DFT results

[DFT-r2SCAN] orthorhombic Cs2Ga2O(BO3)2 (space group #20): calculated electronic band gap = 4.27 eV
[DFT-r2SCAN] triclinic Mo2Pt (space group #2), spin-unpolarized: calculated electronic band gap = 0.00 eV
[evGW0] orthorhombic Li2HgSiO4 (space group #31): calculated electronic band gap = 4.05 eV
[DFT-HSE06] orthorhombic KMgBi (space group #62): calculated electronic band gap = 0.69 eV; vs experiment: KMgBi (P4/nmm): band gap 0.02 eV (single crystal, 5.2 K, scanning tunnelling spectroscopy)
[r2SCAN+U+rVV10] trigonal CsCu5O3 (space group #164): calculated electronic band gap = 1.19 eV
[r2SCAN+rVV10] rhombohedral Hg6SiAs2S2F6 (space group #160): calculated electronic band gap = 2.49 eV
[DFT-HSE06] orthorhombic Bi2Nb4O13 (space group #36): calculated electronic band gap = 3.46 eV
[DFT-HSE06] tetragonal FeTaO4 (space group #109): calculated electronic band gap = 3.53 eV